Calculated properties

Compound; Space group; Method; Result; experiment
Cs2Nb2OSe5; P21, monoclinic; r²SCAN+rVV10; calculated energy band gap 1.09 eV; -
LiCu2AlP2; P-4m2, tetragonal; r2SCAN meta-GGA; "theoretical density 4.27 g/cm³; decomposition energy ΔEd (compound minus competing phases) 113 meV/atom; cohesive energy (E_coh) 3.68 eV per atom"; -
CsOH; P3m1, trigonal; HSE06 hybrid DFT; calculated energy band gap 4.75 eV; -
W2B; Cmcm, orthorhombic; r2SCAN meta-GGA; volume per atom 12.2 Å3/atom; W2B (I4/mcm): volume 12.26 Å³/atom (diffraction)